First-principles data

## rhombohedral LaMnO3, double counting: following, kelvin: 600
PBEsol+DMFT at 600 K, paramagnetic results
DMFT-calculated electronic gap of the paramagnet: 0.0 eV
largest screened local moment along one axis from paramagnetic DMFT: 3.9 Bohr magnetons
max. local √⟨m_z²⟩ (DMFT): 3.99 Bohr magnetons
experiment: LaMnO3 (Pnma): optical gap = 1.1 eV (at an unstated temperature, by optical measurements)

## Li4FeSb2 (No. 91), double counting: following, kelvin: 600
PBEsol+DMFT at 600 K, paramagnetic results
DMFT-calculated electronic gap of the paramagnet: 0.2 eV
largest screened local moment along one axis from paramagnetic DMFT: 3.8 Bohr magnetons
max. local √⟨m_z²⟩ (DMFT): 3.81 Bohr magnetons

## C14 Laves phase ScTc2, double counting: fixed, kelvin: 600
PBEsol+DMFT at 600 K with a fixed double counting, paramagnetic results
DMFT-calculated electronic gap of the paramagnet: 0.0 eV
mass enhancement m*/m from DFT+DMFT: 1.1
Sommerfeld coefficient γ per formula unit from DMFT: 10.2 mJ/(mol K²)
largest screened local moment along one axis from paramagnetic DMFT: 0.2 Bohr magnetons
max. local √⟨m_z²⟩ (DMFT): 1.75 Bohr magnetons
experiment: ScTc2 (P63/mmc): band gap = 0 eV (a metal, no gap)

## NiAs-type CrSe (No. 194), double counting: fixed, kelvin: 600
PBEsol+DMFT at 600 K with a fixed double counting, paramagnetic results
DMFT-calculated electronic gap of the paramagnet: 0.0 eV
largest screened local moment along one axis from paramagnetic DMFT: 4.0 Bohr magnetons
max. local √⟨m_z²⟩ (DMFT): 4.12 Bohr magnetons

## MoMnGe (No. 216), double counting: fixed, kelvin: 600
PBEsol+DMFT at 600 K with a fixed double counting, paramagnetic results
DMFT-calculated electronic gap of the paramagnet: 0.0 eV
mass enhancement m*/m from DFT+DMFT: 2.0
Sommerfeld coefficient γ per formula unit from DMFT: 20.2 mJ/(mol K²)
largest screened local moment along one axis from paramagnetic DMFT: 0.9 Bohr magnetons
max. local √⟨m_z²⟩ (DMFT): 2.07 Bohr magnetons

## Fe2IrPt (I4/mmm), double counting: fixed, kelvin: 600
PBEsol+DMFT at 600 K with a fixed double counting, paramagnetic results
DMFT-calculated electronic gap of the paramagnet: 0.0 eV
largest screened local moment along one axis from paramagnetic DMFT: 2.4 Bohr magnetons
max. local √⟨m_z²⟩ (DMFT): 2.69 Bohr magnetons